{"compound": "cubic Sc-Cu-Zn compound Sc2CuZn", "space_group": "#225", "method": "r2SCAN+rVV10", "crystallographic density D_x [g cm⁻³]": 5.18, "energy relative to competing phases [meV/atom]": 12, "cohesion energy [eV atom⁻¹]": 3.88, "N(E_F) [per eV per atom]": 0.68}
{"compound": "tetragonal AgCuHgSiTe4", "space_group": "#82", "system": "temperature: 300", "method": "r²SCAN", "c-axis lattice thermal conductivity at 300 K from the Boltzmann transport equation with r2SCAN [W/m·K]": 0.96}
{"compound": "Ca3SnI2", "space_group": "P3112", "method": "r2SCAN+rVV10", "net magnetic moment μ [μB/atom]": 0.00}
{"compound": "monoclinic tantalum tungsten oxide Ta4W7O31", "space_group": "#8", "method": "r²SCAN", "formation energy [eV atom⁻¹]": -2.55}
{"compound": "Ge2Se", "space_group": "Cmmm", "system": "temperature: 300", "method": "Boltzmann equation in the hybrid HSE06", "phonon ⟨Γ/ω⟩ at 300 K (HSE06, BTE) [%]": 0.76, "relative coherence contribution to the lattice thermal conductivity at 300 K (BTE, HSE06) [%]": 1.21}
{"compound": "monoclinic HBO2 (metaboric acid)", "space_group": "#5", "method": "r²SCAN", "cell volume per atom [Å3/atom]": 6.9, "lab value": "HBO2 (P21/c): volume 8.79 Å³/atom (183 K, diffraction)"}
{"compound": "trigonal W2Si2AsP5", "space_group": "#156", "system": "temperature: 300", "method": "r2SCAN+rVV10", "c-axis lattice thermal conductivity at 300 K from the Boltzmann transport equation with r2SCAN [W/m·K]": 2.08}
{"compound": "rhombohedral Hf-Ti-Nb compound HfTi2Nb4", "space_group": "#166", "system": "(10-17) surface", "method": "r²SCAN", "E_vac − E_F [eV]": 4.38}